Simulation summary

- perovskite O3ScV: DFT (r2SCAN) maximum local spin moment 1.591 μB
- Gd2TaNbO8 (space group P2): DFT (r2SCAN) maximum local spin moment 6.752 μB
- CaF6Mn (space group P312, #149): WC maximum local spin moment 2.653 μB
- Ge3Ni2O8 (space group C2/m, #12), (100) surface plane, 14.1 Å film: r2SCAN+rVV10 maximum local spin moment 1.684 μB
- Cs2F6TlV, (110)-oriented film, about 13 Å thick, with H for the outermost F: DFT (PBEsol) (remark: doubtful: the result may have an error that comes from the set-up or the analysis) maximum local spin moment 1.722 μB
- CrS3Th (space group Pnma, #62), (100) surface plane, 10.6 Å film: hybrid DFT (HSE06) (remark: not the ground state) maximum local spin moment 3.381 μB
- CMn2ScSi2Y (space group Cm, #8), (010) surface plane, 9.2 Å film: DFT (r2SCAN) (remark: doubtful: two programs disagree under PBEsol) maximum local spin moment 2.869 μB
- C4HgMnN4S4 (space group P1, #1): DFT (r2SCAN) maximum local spin moment 4.124 μB
- Ag2Cr2SiS6 (space group C2/m), (010) surface, 10.2 Å film: WC (remark: not the ground state) maximum local spin moment 2.963 μB
- monoclinic NiO4W, (010) surface plane, 5.6 Å film: hybrid DFT (HSE06) (remark: not the ground state) maximum local spin moment 1.742 μB
- FeTa2O6 (space group C2/m): DFT (PBEsol) maximum local spin moment 3.370 μB; vs measured: FeTa2O6 (P42/mnm): ordered moment = 4.08 μB (for Fe)
- CuTa2O6 (space group P-1), (100) surface, 14.6 Å film: r2SCAN+rVV10 (remark: not the ground state) maximum local spin moment 0.703 μB
- double perovskite In2MnNiO6, (010) surface plane, 5.3 Å film: PBEsol+U maximum local spin moment 3.006 μB
- RbUO3 (space group Pm-3m): PBEsol+SOC (remark: doubtful: the moment doesn't fit the electron count, so bands are partly filled on this k-mesh) maximum local spin moment 0.812 μB, highest atom-resolved orbital moment m_L in absolute value 0.921 μB; vs measured: ordered moment = 0.2 μB (for U, low-temperature neutron powder diffraction)
- I5K2Mn (space group I4mm, #107), (100) surface plane, 12.5 Å film: HISS maximum local spin moment 4.466 μB
- O7Ti2V2 (space group P-1, #2), (010) surface plane, 10.0 Å film: DFT (PBEsol) maximum local spin moment 1.491 μB
- CuMnRbS2 (space group I-4m2, #119): DFT-LDA maximum local spin moment 3.974 μB
- 2H-CuO2Sc, Nb_Sc, 1 in 8: DFT (r2SCAN) (remark: doubtful) maximum local spin moment 1.066 μB
- SrMgCuF8 (space group Cm): AM05+U maximum local spin moment 0.812 μB
- CsMoO3 (space group P21/m), (110) surface, 8.0 Å film: BLYP maximum local spin moment 0.869 μB
- NiTa2O6 (space group P42/mnm): WC maximum local spin moment 1.578 μB; vs measured: ordered moment = 1.6 μB (for Ni, 1.5 K, neutron powder diffraction)
- OPrSbZn (space group P4/nmm, #129): MGGAC maximum local spin moment 1.882 μB
- Pt2Se10Sn2V (space group P-3m1, #164): HSE12 maximum local spin moment 1.996 μB
- F4KMn (space group P21/c, #14): DFT (r2SCAN) maximum local spin moment 3.416 μB; vs measured: ordered moment = 3.06 μB (for Mn, low temperature, neutron diffraction)
- Cr2O8Sr3 (space group C2, #5): N12 maximum local spin moment 0.864 μB
- Al3FeSi2Zr3 (space group P31m, #157), neutral Fe_Zr, 27-atom cell: hybrid DFT (HSE06) maximum local spin moment 3.347 μB
- AsMnO6Sr2 (space group I4/m, #87): DFT (r2SCAN) maximum local spin moment 3.412 μB
- Zn2Cr3O8 (space group C2/m), (100) surface, 9.5 Å film: DFT-LDA maximum local spin moment 2.148 μB
- HHf6O17Sr6 (space group I422, #97): HISS maximum local spin moment 0.067 μB
- CeNi2Ge2 (space group I4/mmm): DFT (PBEsol) maximum local spin moment 0.000 μB, spin polarization near the Fermi level 12.48 %
- Co3PdNi2 (space group P-6m2), (11-20) surface, 7.6 Å film: hybrid DFT (HSE06) (remark: doubtful: the run may have ended in a false, metastable or unconverged electronic or spin state) maximum local spin moment 2.306 μB
- H6K3Re (space group Fm-3m, #225): DFT (PBEsol) maximum local spin moment 1.784 μB